Calculated properties

| Formula | Symmetry | System | Theory | Calculated band gap [eV] | experimental value |
|---|---|---|---|---|---|
| InS (indium monosulfide) | R3m | -3.6% biaxial strain parallel to (0001), zero out-of-plane strain | rev-vdW-DF2 | 1.1 | unstrained InS (β, orthorhombic, Pnnm): band gap = 2.07 eV (indirect) |
| C3IN | P21/m | at 1.5 GPa | r2SCAN+D3(BJ) | 2.9 | - |
| InNbO4 (indium niobate) | I41md | - | revPBE0 | 4.6 | - |
| GeSi3 | P-6m2 | (0001)-plane biaxial strain: -1% | SOGGA11-X | 2.6 | - |
| K2PdCl4 (potassium tetrachloropalladate(II)) | P4/mmm | - | PBEsol+DMFT | 1.6 | optical gap = 1.83 eV (single crystal, 8 K, optical absorption) |
| RbCdCl3 | P63/mmc | - | HSE06 | 4.9 | - |
| scheelite calcium tungstate | - | - | HSE06 | 5.7 | - |
| Ba3CaTe4 | Cmmm | (001)-plane biaxial strain: -2% | r2SCAN0 | 3.0 | - |
| HfV2Rh9 | P-3m1 | (0001)-plane biaxial strain: +1.6% | HSE06 | 0.0 | - |
| Ti6GaSb | Pm-3 | - | HISS | 0.0 | - |
| Rb2Au2HfS4 | C222 | fixed Rb2Ag2HfS4 cell | HISS+SOC | 2.1 | - |
| MgZnO2 | P3m1 | [0001] axis strained uniaxially by +1.5% | HSE06 | 3.5 | Mg0.5Zn0.5O (alloy): band gap = 4.5 eV (film) |
| InGa3PAs3 | Amm2 | - | r2SCAN | 0.5 | - |
| KMgCuS2 | P2/c | +3% shear strain between [001] and [010] | HSE06 | 3.7 | - |
| MgC2 (magnesium acetylide) | P42/mnm | (001)-plane biaxial strain: +0.5% | M06-2X | 6.6 | - |
| MgCdZn2Se4 | I-42m | - | r2SCAN+D3(BJ)-ATM | 2.0 | - |